DFT results

With rSCAN, we obtain for Fe3Sn [Fm-3m] a volume per atom of 14 Å³ per atom. Measurements on Fe3Sn (P63/mmc) find a volume of 13.98 Å³/atom (diffraction).
With r²SCAN, we obtain for ZnO (zinc oxide) a volume per atom of 12 Å³ per atom. Measurements on it find a volume of 11.90 Å³/atom (293 K, diffraction).
Calculations on IrCo3 [No. 187] with GGA-PBEsol yield a volume per atom of 12 Å³ per atom.
Calculations on B-tantalum pentoxide [No. 15] ([001]–[010] shear strain: +4.5%) with PET-OMat-S+D3(BJ) (machine-learned potential) yield a strain energy per atom of 10.47 meV atom⁻¹ and a σ_shear of 6.080 GPa.
With DFT-LDA, we obtain for YInO3 (yttrium indium oxide) [No. 155] a volume per atom of 13 Å³ per atom. In experiments on YInO3 (P63cm), the volume is 13.86 Å³/atom (diffraction).
Calculations on FePb2TaO6 [C2/m] with PBEsol+U yield a maximum site-projected spin moment of 4.306 μB. Measurements on FePb2TaO6 (alloy, R3m) find an ordered moment of 3.08 μB (for Fe, 10 K, neutron powder diffraction).
With vdW-DF-C09, we obtain for SbGaSe2Te [R3m] (remark: doubtful: it includes the strain energy of another functional's geometry) an enthalpy of formation of -0.3 eV per atom.
With MACE-MPA-0 (machine-learned potential), we obtain for La2MoN2O2 [No. 187] (remark: without LO-TO splitting) a highest Γ-point phonon frequency of 490 cm⁻¹.